Simulation summary

gas-phase ion-pair formation e⁻ + CH2NHMe → NHMe⁺ (rearranged) + CH2⁻ + e⁻, parent molecule: methylaminomethyl radical by B2GP-PLYP-D3(BJ)//ωB97X-D3(BJ) (remark: not checked against measurements) -> thermodynamic energy threshold E_thr at 0 K 9.60 eV
GaN, sulfur-on-nitrogen substitution (S_N), charge state +1 by r2SCAN (remark: such values missed their lab check, which had only other elements) -> initial-state contribution to the Ga 2p XPS binding-energy shift from the pristine crystal, averaged over 4 atoms 2.3 Å from the defect centre 0.84 eV, initial-state shift in Ga 2p core-electron binding energy (ΔCEBE) from its perfect-crystal value, for a single atom 3.2 Å from the defect center 0.49 eV
Si–Ge bond-breaking reaction of the SiGe model cluster SiH2(GeH3)-GeH3 with HF and AcOH in water, explicit solvation by 3 extra waters, 1 molar etchant in preassociated form, associative channel by r²SCAN-D4/SMD//B3LYP-D4 (remark: this method missed its lab check; ωB97M-V's barriers for Ge and SiGe are far above those from measured etch rates) -> effective activation Gibbs energy at 25 °C (maximum rise above the lowest preceding minimum, reactants included) 94.5 kJ/mol, log10 of the reaction rate per bond in 1/s from the Eyring equation at 25 °C with the preassociated etchant complex at 1 M -3.8
F on O's site in amorphous In-Ga oxide (In:Ga = 2:1), at an O site originally bonded to Ga at 1.92 Å, Ga at 1.94 Å, In at 2.06 Å, Fermi level at the conduction band minimum, against ½F2 and ½O2 by HISS (remark: a learned potential made the glass; not checked against measurements; one site in one model; includes a lasting rearrangement of the glass) -> E^f (q = +1) -1.36 eV
HfGa2-type TiAl2 by rev-vdW-DF2 -> V/N 15.8 A^3/atom [expt.: TiAl2 (Cmmm): volume 16.09 Å³/atom (diffraction)]
P63mc phase of GaN incorporating 2.7×10²¹ Be atoms per cm³ in place of 6.25% of its Ga atoms, periodic charge-neutral doping, pristine r2SCAN lattice constants by r2SCAN (remark: not checked against measurements) -> change in the hole Fermi energy due to spin-orbit coupling (measured down from the valence band edge, rigid-band undoped host, same hole count) 0.002 eV
Al2O3(0001) (α phase, clean surface), ordered monolayer of the thiol C11H22S (R-SH → RS* + H*, R = undec-10-enyl, H* on a surface anion), grafting density 2.56 molecules/nm², 1 per simulation cell by rev-vdW-DF2 -> number of gauche defects in the chains 0 per cell, mean number of adsorbate–substrate bonds 1 per molecule, distance from the adsorbed molecule's S to the surface Al it is bonded to 2.21 Å
reaction Ru(Cp)* → Ru(cyclo[CCHCHCHCH])* + H* on Ru(10-15) by r²SCAN+rVV10//rev-vdW-DF2 (remark: the same calculation in rev-vdW-DF2 missed its lab check; the barrier may be far too high, as the path may not begin at the reactant's lowest pose) -> forward barrier Ea,fwd, referenced to the adsorbed reactant 1.01 eV
amorphous indium gallium zinc oxide with an atomic ratio of In:Ga:Zn = 3:1:2, O atom (bonded to 1 In and 2 Zn at 1.88 to 2.04 Å), pristine, quenched model 5 by LAK on r²SCAN geometries (remark: such values missed their lab check; a learned potential made the glass) -> electric quadrupole coupling constant C_Q of the O-17 nucleus 3.69 MHz
hydroxylated m-ZrO2(-111) slab carrying 4.5 bridging OH per nm², reaction Ru(dmbd)(CO)3 → RuC9H10O3* (in which its C bonds to the surface's O; Ru(dmbd)(CO)3 = tricarbonyl(2,3-dimethylbutadiene)ruthenium), 1.33 nm² of surface per supercell by r²SCAN+rVV10 -> q_Bader of the reacting C atom at the transition state 0.96 e
amorphous indium gallium zinc oxide with an atomic ratio of In:Ga:Zn = 2:1:1, Ga atom (bonded to 4 O; 3.68 Å from the defect) at interstitial H (charge -1; as H on metal; nearest metals Ga at 1.6 Å, In at 2.1 Å, Ga at 2.9 Å, Ga at 3.3 Å and Ga at 3.7 Å) by HSE06 on r²SCAN geometries (remark: such values missed their lab check; a learned potential made the glass; usually not the lowest form at this charge; includes a lasting rearrangement of the glass; the sign means little, as η is near 1) -> ⁷¹Ga quadrupolar coupling constant C_Q -14.7 MHz
α-cristobalite SiO2(101) with 4.9 single silanols per nm², Cl atom (in CH3Cl3Ta; bonded to Ta; accepting an H bond from O; one of 3 alike) of the adsorbed product of the step O-TaCl4* + AlMe3 → O-TaMeCl3* + AlMe2Cl (earlier: TaCl5 binds at O-H and loses Cl as HCl), coverage 0.61 per nm² by r²SCAN on r²SCAN+rVV10 geometries (remark: the product may have lower forms) -> Q_Bader of Cl (ground state) -0.57 e, QTAIM charge of Cl in the presence of the core hole, including the hole's charge 0.08 e, Bader electrons gained by the adsorbate upon core-hole creation (overestimates the charge transfer) 0.14, range (max − min) of Cl 2p3/2 shifts over like atoms in the initial-state approximation 0.25 eV
a free-standing (100) film of 8 cation layers cut from tetragonal (P42/nmc) HfO2, indexed on a 3.6 × 3.6 × 5.2 Å cell, with 5 H2O taken up on each face per 37 Å² cell by r²SCAN+rVV10 (remark: not checked against measurements; it may have no barrier to the lower form; only metastable) -> surface stress σs parallel to the 5.16 Å side of the cell (+ tensile, − compressive) 1.22 N/m, tension-positive surface stress at right angles to the cell's 5.16 Å side 3.53 N/m, shear surface stress along the 5.16 Å cell edge (absolute value) 0.13 N/m
gas-phase dissociation ZnMe(nBu) → ZnMe + nBu by PBE0-D3(BJ)//ωB97X-D3(BJ) (remark: not checked against measurements) -> dissociation energy at 0 K 2.79 eV
perovskite SrTiO3, (111) film at -2% biaxial strain, space group P-1 by PBEsol (remark: not checked against measurements) -> strain-induced energy change ΔE from the zero-stress state 48.8 meV per formula unit, in-plane stress (σxx + σyy)/2 (tensile positive) -7.1 GPa
the gas-phase dissociative electron attachment e⁻ + ZnMeCl → ZnMe + Cl⁻ by B2GP-PLYP-D3(BJ)//ωB97X-D3(BJ) (remark: not checked against measurements) -> thermodynamic energy threshold E_thr at 0 K 1.11 eV
low-density amorphous structure of InGaZnO4 at 4.75 grams per cubic centimetre, In atom (with a share of the trapped electrons; neighbours O at 2.21, 2.31 and 2.37 Å; nearest metal In at 3.52 Å; 2.91 Å from the defect) at interstitial H (charge -1; as a hydroxyl; nearest metals Ga at 2.4 Å, Zn at 2.7 Å, In at 2.7 Å, In at 2.9 Å and Ga at 2.9 Å) by r2SCAN (remark: such values missed their lab check, which had only other elements; a learned potential made the glass; it may ionize in a larger cell; metals trap two of the electrons, and in HSE06 such forms are almost never as stable as charge +1; the sign means little, as η is near 1) -> ¹¹⁵In quadrupole coupling C_Q (eQV_zz/h) 188 MHz, ηQ 0.99
Si, complex of carbon in an interstitial position and oxygen in an interstitial position (C_i–O_i), total spin moment of 1 μB in the +1 charge state and 0 μB in the 0 charge state by DD-r²SCAN -> mass-weighted lattice relaxation ΔQ between the +1 and 0 charge states 0.77 amu^½ Å, maximum atomic displacement between charge states +1 and 0 0.06 Å
Al-terminated Al3Ta(110) surface with one Al atom at 1.1 Å depth replaced by I, off-site relaxation of I by BEEF-vdW on rescaled rev-vdW-DF2 geometries (remark: the same calculation in rev-vdW-DF2 missed its lab check on pure metals; metastable, as the impurity lies lower away from the site) -> I_Al defect formation energy with chemical potentials fixed by gas-phase HI minus ½ H2 for I and the elemental solid for Al 1.94 eV, segregation energy E_seg with respect to the same type of site at a depth of 4.0 Å (negative if this site is favoured) -2.88 eV
wurtzite Ga0.75Sc0.25N with Al on 8.33% of the cation sites, stress-free, one quasi-random Ga32Sc12Al4N48 cell by HSE06 on r²SCAN+rVV10 geometries (remark: this method missed its lab check) -> calculated VBM–CBM gap (counting any defect levels) 3.80 eV
amorphous In-Ga-Zn oxide (In:Ga:Zn = 10:1:1), In atom (bonded to 6 O; 3.86 Å from the defect) at interstitial H (charge -1; as H on metal; nearest metals In at 1.8 Å, In at 2.1 Å, In at 2.8 Å, In at 2.8 Å and In at 2.8 Å) by r2SCAN (remark: not checked against measurements; a learned potential made the glass; usually not the lowest form at this charge; without the cell's charged background, about 0.2 eV higher per unit of positive charge; with the core hole its sign may differ) -> initial-state chemical shift of the In 1s binding energy from its mean in the defect-free film 0.05 eV, defect-induced initial-state shift in the In 1s binding energy of the same atom -0.07 eV
gaseous MoO(CH3CH(CH3)O)Cl3 by ωB97X-D3(BJ) -> dipole moment μ 4.71 D
16-formula-unit anatase TiO2 cell containing 2 La_Ti and 1 oxygen vacancy (V_O), most stable of the configurations tested, unstressed P1 structure, axes as in ideal anatase with a ≤ b, single-domain constant-strain values at 0 K by PBEsol (remark: the same calculation in r2SCAN+rVV10 missed its lab check; the anatase cell is partly reconstructed; functionals give different space groups; the cell is polar, so this may be a frozen ferroelectric's response) -> ⟨εs⟩ 44.7, static dielectric constant ε0 in the a direction 63.8, static permittivity in the b direction 43.1, static dielectric tensor component εcc 27.2
β-phase ZrF4(-111), reaction Zr(CO)* + 4 F* → Zr vacancy + ZrF4(CO)(g) at a top Zr atom (originally bonded to 6 F), periodic surface cell, 1.80 nm² in area by ωB97M-V//r²SCAN+rVV10 (remark: not checked against measurements) -> ΔE_des of the etch product 2.65 eV